First-principles data

compound  symmetry  system  functional  remark  result  experimental value
β-GaSe  P63/mmc  +1.5% uniaxial strain along [1-100], other dimensions held  PET-OMat-S+D3(BJ) (machine-learned potential)  without LO-TO splitting  highest zone-center phonon frequency 296 cm-1  unstrained GaSe (hexagonal layered (beta), P63/mmc): highest zone-centre phonon = 306.4 cm⁻¹ (single crystal, Raman scattering)
SnGe3O8  R-3  -  HISS  doubtful: the cell and its end members may not have kept one structure  energy of mixing from SnO2 and GeO2 in the Pa-3 structure -10.40 meV/atom  -
W5Mo  Cmmm  -  HSE06  -  volume 15.7 Å³/atom  -
In2GaAlSb2P2  P1  -  r2SCAN+SOC  -  formation energy -0.34 eV/atom  -